Within SevenNet-l3i5+D3(BJ) (machine-learned potential), wurtzite cadmium(II) telluride (+0.8% biaxial strain parallel to (0001)) is found to have a V/N of 35.1 Å³/atom. When unstrained CdTe (F-43m) is measured, the volume is 34.01 Å³/atom (diffraction). Ni6SiSe2 (I4mm) was studied in DFT (PBE), where its V/N equals 13.4 Å³/atom. Within rev-vdW-DF2, SrAg2ZrSn2 (R3m) is found to have a V/N of 25.6 Å³/atom. CsRbAgSbCl6 (F-43m) was studied in MACE-MPA-0 (machine-learned potential), where its V/N equals 31.9 Å³/atom. Within DFT (PBEsol), NiAg (P4/mmm) is found to have a V/N of 13.5 Å³/atom. ordered Sc0.5Al0.5N (P3m1) (P = 5 GPa) was studied in PET-MAD-S 1.6+D3(BJ) (machine-learned potential), where its V/N equals 11.9 Å³/atom. Within DFT (PBE), Pb2SeS (P4/mmm) (+2.4% uniaxial strain along [001]) is found to have a V/N of 29.2 Å³/atom. HfSn3Se8 (Pm-3m) (P = 4 GPa) was studied in PET-MAD-S 1.6 (machine-learned potential), where its V/N equals 23.8 Å³/atom. Within DFT (PBE), Ni4N (Pm-3m) is found to have a V/N of 10.4 Å³/atom. Within MACE-MPA-0 (machine-learned potential), Co4SnP (P-6m2) (P = 8 GPa) is found to have a V/N of 11.8 Å³/atom. Within DFT (PBEsol), NbCd (Pmma) (+1% biaxial strain parallel to (001)) is found to have a V/N of 18.7 Å³/atom. Lu2ScAlO6 (R-3) (ordered R-3 structure with 64% unlike-atom pairs) was studied in DFT (PBEsol), where its V/N equals 11.6 Å³/atom. AlCu3 (Pmm2) was studied in DFT (PBEsol), where its V/N equals 12.1 Å³/atom. Al3AsP2 (P3m1) was studied in PET-OMat-S (machine-learned potential), where its V/N equals 21.7 Å³/atom. ordered Ge0.4Si0.6 (R-3m) was studied in DFT-LDA, where its V/N equals 20.4 Å³/atom. ordered Ge2.5Si0.5C (R3m) (-2% biaxial strain parallel to (0001)) was studied in PET-MAD-S 1.6 (machine-learned potential), where its V/N equals 16.2 Å³/atom. MoCSi (I4mm) (+1.6% biaxial strain parallel to (001)) was studied in PET-OMat-S (machine-learned potential), where its V/N equals 12.9 Å³/atom. alpha-lithium aluminium oxide (+0.5% biaxial strain parallel to (11-20)) was studied in DFT-LDA, where its V/N equals 7.8 Å³/atom. Measurements on unstrained LiAlO2 (P41212) find a volume of 10.52 Å³/atom (diffraction). TiNbMoSi6 (P2) was studied in WC, where its V/N equals 13.9 Å³/atom. PtNi5Al2 (R-3m) (at 6 GPa) was studied in SCAN, where its V/N equals 11.2 Å³/atom. ordered Ga0.5Al0.5N (P3m1) (P = 20 GPa) was studied in PET-OMAD-S+D3(BJ) (machine-learned potential), where its V/N equals 9.9 Å³/atom. Within DFT (PBE), MgFeNi2B2 (C222) is found to have a V/N of 10.2 Å³/atom. Within Stillinger-Weber (force field), ordered CdS0.4Se0.2Te0.4 (R3m) (+2% biaxial strain parallel to (0001)) is found to have a V/N of 29.6 Å³/atom. rock-salt ZnS (Fm-3m) was studied in SevenNet-0 (machine-learned potential), where its V/N equals 16.7 Å³/atom. When ZnS (10-layer polytype, P63mc) is measured, the volume is 19.76 Å³/atom (diffraction).